r2SCAN predicts that thorium beryllium gallium silicide (Th5Be4Ga2Si5) [P3m1, no. 156] has a volume of 19.9 Å³/atom.
r2SCAN+rVV10 gives intermetallic RbPt3In5Ga [R-3m, no. 166] a volume of 25.2 Å³/atom.
r2SCAN+D4 gives lithium thorium nitride (Li2ThN2) [P-3m1, no. 164] a volume of 12.9 Å³/atom. Experimentally, Li2ThN2 (P-3) has a volume of 13.11 Å³/atom (diffraction).
r2SCAN+rVV10 predicts that cesium lanthanum tin telluride (CsLa3SnTe3) [Pm-3m, no. 221] has a volume of 37.7 Å³/atom.
LDA gives intermetallic V3WRe5Al [I4/mmm, no. 139] a volume of 13.7 Å³/atom.
r2SCAN predicts that CsSc9Ir8Pt4Al5Te2 [Pmmm, no. 47] has a volume of 18.9 Å³/atom.
r2SCAN predicts that intermetallic K2MgSn [P6_3/m, no. 176] has a volume of 40.0 Å³/atom.
rev-vdW-DF2 gives ScSe3 [P21/m] a volume of 23.2 Å³/atom.
r2SCAN gives Zr5Tc4 [I-43m] a volume of 18.3 Å³/atom.
r2SCAN+rVV10 predicts that CuAlTe2 (copper aluminum ditelluride) [P2_1/c, no. 14] has a volume of 28.1 Å³/atom.
HSE06 predicts that Na2B7C2N4H3 [Pm] has a volume of 9.8 Å³/atom.
r2SCAN+rVV10 gives Bi3Se4 [R-3m] a volume of 29.1 Å³/atom. As measured, it has a volume of 29.67 Å³/atom (diffraction).
r2SCAN predicts that Li3Cd2SbO6 [Fddd, no. 70] has a volume of 10.9 Å³/atom.
r2SCAN+rVV10 predicts that BiMgTeI3 [P3m1] has a volume of 36.7 Å³/atom.
r2SCAN+rVV10 gives Cs2Ru8Ir4Al7Ge3Si2 [I4/mmm] a volume of 17.7 Å³/atom.
r2SCAN gives intermetallic CoPt [P-3m1, no. 164] a volume of 13.4 Å³/atom. When CoPt (P4/mmm) is measured, the volume is 13.34 Å³/atom (diffraction).